{"formula": "Sr2PN3", "sg": "Cmce", "case": "at 300 K", "xc": "DFT (r2SCAN)", "lattice thermal conductivity (a) [W/(m K)]": 8.8, "lattice thermal conductivity (b) [W/(m K)]": 5.2, "lattice thermal conductivity (c) [W/(m K)]": 6.1}
{"formula": "triclinic Cu₃Nb₂O₈", "sg": "P1̄", "case": "300 K", "xc": "DFT (r2SCAN)", "lattice thermal conductivity (a) [W/(m K)]": 8.7, "lattice thermal conductivity (b) [W/(m K)]": 8.5, "lattice thermal conductivity (c) [W/(m K)]": 5.8, "experiment": "thermal conductivity = 6.1 W/(m K) (polycrystal, 95% dense, 295 K, xenon flash)"}
{"formula": "CaPtIrO6", "sg": "P-31c", "case": "at 300 K", "xc": "DFT (r2SCAN)", "lattice thermal conductivity [W/(m K)]": 13, "isotopically pure lattice thermal conductivity [W/(m K)]": 13, "lattice thermal conductivity in 100 nm grains [W/(m K)]": 8.4, "lattice thermal diffusivity [mm²/s]": 5.2, "isochoric heat capacity [MJ/(m³ K)]": 2.39, "heat capacity weighted anharmonic linewidth percent of frequency": 0.86}
{"formula": "orthorhombic Cu₂SiSe₂S", "sg": "Cmc2₁", "case": "300 K", "xc": "DFT (r2SCAN)", "lattice thermal conductivity (a) [W/(m K)]": 4.0, "lattice thermal conductivity (b) [W/(m K)]": 4.0, "lattice thermal conductivity (c) [W/(m K)]": 4.7}
{"formula": "trigonal BiRhTiO₆", "sg": "P312", "case": "600 K", "xc": "DFT (r2SCAN)", "remark": "metallic, and in good metals electrons carry most of the heat; the lattice part leaves out scattering by electrons, so may be too high", "lattice thermal conductivity (a) [W/(m K)]": 2.8, "lattice thermal conductivity (b) [W/(m K)]": 2.8, "lattice thermal conductivity (c) [W/(m K)]": 2.4}
{"formula": "triclinic Cs₄FeO₃", "sg": "P1̄", "case": "300 K", "xc": "r2SCAN+U+rVV10", "lattice thermal conductivity (a) [W/(m K)]": 0.66, "lattice thermal conductivity (b) [W/(m K)]": 0.64, "lattice thermal conductivity (c) [W/(m K)]": 0.55}
{"formula": "orthorhombic Li₂CoSiO₄", "sg": "Pna2₁", "case": "300 K", "xc": "r2SCAN+U", "lattice thermal conductivity [W/(m K)]": 12, "isotopically pure lattice thermal conductivity [W/(m K)]": 12, "lattice thermal conductivity in 100 nm grains [W/(m K)]": 6.0, "lattice thermal diffusivity [mm²/s]": 4.2, "isochoric heat capacity [MJ/(m³ K)]": 2.76, "heat capacity weighted anharmonic linewidth percent of frequency": 1.2}
{"formula": "tetragonal BaYCuFeO₅", "sg": "P4mm", "case": "600 K", "xc": "r2SCAN+U", "lattice thermal conductivity [W/(m K)]": 2.6, "isotopically pure lattice thermal conductivity [W/(m K)]": 2.6, "lattice thermal conductivity in 100 nm grains [W/(m K)]": 2.2, "lattice thermal diffusivity [mm²/s]": 0.84, "isochoric heat capacity [MJ/(m³ K)]": 3.05, "heat capacity weighted anharmonic linewidth percent of frequency": 6.7}
{"formula": "Ga-1212 (Sr₂YCu₂GaO₇)", "case": "600 K", "xc": "DFT (r2SCAN)", "lattice thermal conductivity [W/(m K)]": 1.8, "isotopically pure lattice thermal conductivity [W/(m K)]": 1.8, "lattice thermal conductivity in 100 nm grains [W/(m K)]": 1.7, "lattice thermal diffusivity [mm²/s]": 0.60, "isochoric heat capacity [MJ/(m³ K)]": 3.04, "heat capacity weighted anharmonic linewidth percent of frequency": 6.9}
{"formula": "tetragonal YbBi₂O₄Cl", "sg": "P4/mmm", "case": "300 K", "xc": "DFT (r2SCAN)", "lattice thermal conductivity (a) [W/(m K)]": 10, "lattice thermal conductivity (b) [W/(m K)]": 10, "lattice thermal conductivity (c) [W/(m K)]": 1.3}
{"formula": "apatite-type Ba₅Os₃O₁₅Cl", "case": "600 K", "xc": "DFT (r2SCAN)", "lattice thermal conductivity (a) [W/(m K)]": 0.58, "lattice thermal conductivity (b) [W/(m K)]": 0.58, "lattice thermal conductivity (c) [W/(m K)]": 0.67}
{"formula": "monoclinic Cu₂CdGeTe₂Se₂", "sg": "C2", "case": "300 K", "xc": "r2SCAN+rVV10", "lattice thermal conductivity (a) [W/(m K)]": 3.6, "lattice thermal conductivity (b) [W/(m K)]": 3.8, "lattice thermal conductivity (c) [W/(m K)]": 4.0}